Calculated properties

Calculations on CuBC₄N₄ (copper(I) tetracyanoborate) in P4̄3m, No. 215 with HSE06 yield a theoretical largest energy gap near the Fermi level of 4.820 eV and a theoretical energy gap between occupied and unoccupied states of 4.820 eV. With r2SCAN, we obtain for Te substituting for S in Y2SSe2 in Cmcm (1 in 6) a theoretical largest energy gap near the Fermi level of 0.814 eV and a theoretical energy gap between occupied and unoccupied states of 0.814 eV. With HSE06+D3(BJ), we obtain for Sb2S2Te in R3m a theoretical largest energy gap near the Fermi level of 1.051 eV and a theoretical energy gap between occupied and unoccupied states of 1.051 eV. When Cd0.5Zn0.5S0.5Se0.5 (wurtzite, P63mc) is measured, the band gap is 2.45 eV (film, 300 K, optical transmission). With HISS, we obtain for ordered Cd₀.₅Zn₀.₅S₀.₅Se₀.₅ in Pmm2, No. 25 a theoretical largest energy gap near the Fermi level of 2.483 eV and a theoretical energy gap between occupied and unoccupied states of 2.483 eV.